Computed values

crystal  symmetry  system  theory  volume [Å³/atom]  expt.
TlFrI₂  R3̄m, No. 166  -  GGA-PBEsol  48.9  -
Ga₂Ag₃  P3̄m1, No. 164  -  HISS+SOC  18.5  -
Y2Ni2Cu  Immm  -  GGA-PBEsol  17.3  -
SrSe  R3m, No. 160  -  GGA-PBEsol  30.0  SrSe (Fm-3m): volume 30.23 Å³/atom (diffraction)
PbSrBa₂Se₄  P2/m, No. 10  +1.5% (001) biaxial strain  PET-OMat-S (machine-learned potential)  34.5  -
NiPtCo₂Cu₂  P4/mmm, No. 123  -  OFR2  11.7  -
Ba2NiZnAs2  P-6m2  -  PET-OMat-S (machine-learned potential)  26.2  -
CdHgZn2Se4  R3m  -  LDA  24.7  -